Calculated properties

At the r2SCAN+D3(BJ)-ATM level, Ca1 Cl6 Cs1 Sb1 in No. 149 shows a formation energy per atom of -1.9 eV per atom.

According to PET-OMat-S (machine-learned potential), CoNiAgCu in Pmm2 has a formation energy per atom of 0.3 eV per atom.

According to HSE06, ordered KLiTe₀.₇₅Se₀.₂₅ in No. 6 has a formation energy per atom of -1.2 eV per atom.

At the r2SCAN+rVV10 level, Ti4WRu3 in P4/mmm (remark: doubtful: it includes the strain energy of another functional's geometry) shows a formation energy per atom of -0.6 eV per atom.

According to r2SCAN, O5 V1 W1 in No. 38 has a formation energy per atom of -2.3 eV per atom.

At the r2SCAN level, Sb2 Ti1 V5 in No. 115 shows a formation energy per atom of -0.3 eV per atom.

According to PBEsol, As4 Be1 Ge2 Zn1 in No. 82 has a formation energy per atom of -0.1 eV per atom.

According to LDA, Be1 Cd2 S2 Te1 in No. 119 has a formation energy per atom of -0.6 eV per atom.

At the r2SCAN+SOC level, Al1 Ba1 In1 in No. 139 shows a formation energy per atom of -0.3 eV per atom.

According to LDA, TiAgCo4 in F-43m (remark: doubtful: it includes the strain energy of another functional's geometry) has a formation energy per atom of 0.0 eV per atom.

At the LDA level, Sn5 Zn1 in No. 65 (remark: doubtful: it relaxed to a cell whose proportions differ from the given one's by over 8%) shows a formation energy per atom of 0.2 eV per atom.

At the SevenNet-0 (machine-learned potential) level, rhombohedral ScCuO₂ shows a formation energy per atom of -2.4 eV per atom.

According to rVV10, Hf3 S1 Se3 Te2 in No. 156 has a formation energy per atom of -1.2 eV per atom.

According to MACE-MPA-0 (machine-learned potential), Hf1 O4 Sn2 in No. 135 has a formation energy per atom of -2.4 eV per atom.

According to PBEsol, MgIn2Se4 in I-42m has a formation energy per atom of -0.7 eV per atom.

At the r2SCAN level, Y3PdMg2 in P4/mmm shows a formation energy per atom of -0.4 eV per atom.

According to PBEsol, Li1 P1 Sr1 in No. 194 has a formation energy per atom of -1.0 eV per atom.

At the LDA level, Al4 Ni1 Sn1 in No. 123 shows a formation energy per atom of -0.2 eV per atom.

According to r2SCAN, Mg2BeHgTe4 in P-42m has a formation energy per atom of -0.7 eV per atom.

According to r2SCAN-L, Co1 Hf2 in No. 140 has a formation energy per atom of -0.3 eV per atom.

According to r2SCAN, Li2MgZnAs2 in P-4m2 has a formation energy per atom of -0.8 eV per atom.

According to GAM, Ga1 Zr2 in No. 194 has a formation energy per atom of -0.5 eV per atom. In experiments on Ga1 Zr2 (I4/mcm), the formation enthalpy is -160.2 kJ/mol (powder, high-temperature direct synthesis calorimetry).

At the PBEsol level, Ag1 Pd2 Zn1 in No. 225 shows a formation energy per atom of -0.3 eV per atom.

According to optB88-vdW, In2 Mg1 Sr1 Zn2 in No. 164 has a formation energy per atom of -0.3 eV per atom.

According to r2SCAN, Sc2Co2RuIr in C2/m has a formation energy per atom of -0.5 eV per atom.

According to r2SCAN+D3(BJ), F2 H4 N2 Sn1 in No. 12 has a formation energy per atom of -1.1 eV per atom.

According to r2SCAN, Co1 Cu2 Hf1 Se4 in No. 121 (remark: doubtful: it includes the strain energy of another functional's geometry) has a formation energy per atom of -0.6 eV per atom.

At the WC level, Cu2 Pt1 Rh1 Te8 in No. 12 shows a formation energy per atom of -0.1 eV per atom.

According to LDA, Ba1 Li2 Se1 Si1 Te3 in No. 8 (remark: doubtful: it includes the strain energy of another functional's geometry) has a formation energy per atom of -1.0 eV per atom.

According to PBEsol, Mo1 P4 Ta1 Zr2 in No. 25 has a formation energy per atom of -1.1 eV per atom.

At the r2SCAN level, Au1 Br1 O2 Sr2 in No. 166 shows a formation energy per atom of -2.3 eV per atom.

At the rMS-RPBEl level, ordered InP₀.₈₇₅As₀.₁₂₅ in No. 156 (remark: doubtful: it includes the strain energy of another functional's geometry) shows a formation energy per atom of -0.2 eV per atom.